Formula & Space group & Case & expt. & Theory & κ_C/(κ_P + κ_C) at 300 K (phonon BTE, ML potential) [%] & MLIP-BTE ratio of four-phonon to total scattering for heat-conducting modes at T = 300 K [%] & Phonon MFP at 50% of cumulative κ_L at 300 K from the Boltzmann transport equation with an MLIP [nm] & κ_ph(300 K) along a from Boltzmann transport with a machine-learned force field [W/m·K] & b-axis lattice thermal conductivity at 300 K (machine-learned interatomic potential, phonon BTE) [W/m·K] & Lattice thermal conductivity along the c axis at 300 K (BTE, MLIP) [W/m·K] \\
\hline
Ta₅NbIr₄Pt₂Al₄Sb₂ & C222, orthorhombic & temperature: 300 & - & Boltzmann equation in PET-MAD, on a structure that the potential relaxed and DFT didn't & 0.88 & 4.1 & 101.1 & 18.07 & 12.42 & 18.64 \\
Fe₂VAl & P4/mmm, tetragonal & temperature: 300 & Fe2VAl (Fm-3m): thermal conductivity = 26 W/(m K) (polycrystal, 300 K, less the electrons' part, laser flash and 3-omega); Fe2VAl (Heusler, Fm-3m): thermal conductivity = 27 W/(m K) (300 K) & Boltzmann equation in PET-MAD, on a structure that the potential relaxed and DFT didn't & 0.80 & 5.5 & 59.0 & 52.98 & 52.98 & 51.15 \\
Ca3SbN & Pm-3m & temperature: 300 & - & Boltzmann equation in PET-MAD, on a structure that the potential relaxed and DFT didn't & 5.13 & 11.5 & 10.7 & 6.56 & 6.56 & 6.56 \\
Cu₁₂CdZn₅Ge₅PoSe₂₄ & C2, monoclinic & temperature: 300 & - & Boltzmann equation in PET-MAD, on a structure that the potential relaxed and DFT didn't & 15.06 & 14.2 & 80.5 & 1.87 & 1.59 & 1.77 \\